CuZn₂IrO₆ (P2₁/c, No. 14) by DFT-r2SCAN => distance between the nearest copper and oxygen atoms 1.81 angstrom, distance between the nearest iridium and oxygen atoms 1.91 angstrom, distance between the nearest zinc and oxygen atoms 1.99 angstrom
BaCaSi (P4/nmm) by DFT-r2SCAN => average Bader charge of Ba 1.16 e, average Bader charge of Ca 1.29 e, average Bader charge of Si -2.44 e
MgIr₅Al₄ (P4/mmm, No. 123) by DFT-r2SCAN => N(E_F) including spin-orbit coupling 0.12 per eV per atom, SOC-corrected cohesive energy 5.73 eV/atom
DyPSe4 (P-1) by r²SCAN+rVV10 => hole density-of-states effective mass 3.0 mₑ, effective density of states in the valence band at 300 K 1.3e+20 cm⁻³, energy separation between the two highest valence bands 0.08 eV
RhPd₄Al₅ (P4/mmm, No. 123) by DFT-r2SCAN => distance between the nearest rhodium and aluminum atoms 2.60 angstrom, distance between the nearest palladium and aluminum atoms 2.64 angstrom
NiAuS₂ (R3̄m, No. 166) by DFT-r2SCAN => average Bader charge of Ni 0.79 e, average Bader charge of Au 0.16 e, average Bader charge of S -0.48 e
BaAl2O4 (P212121) by DFT-r2SCAN => mean atomic volume 14.9 A^3/atom; vs expt.: BaAl2O4 (P6322): volume = 14.82 Å³/atom (diffraction)
SrPdGa₄ (Pmma, No. 51) by DFT-r2SCAN => reflectance (λ = 450 nm) 66 %, reflectance (λ = 550 nm) 63 %, reflectance (λ = 633 nm) 62 %, reflectance (λ = 650 nm) 63 %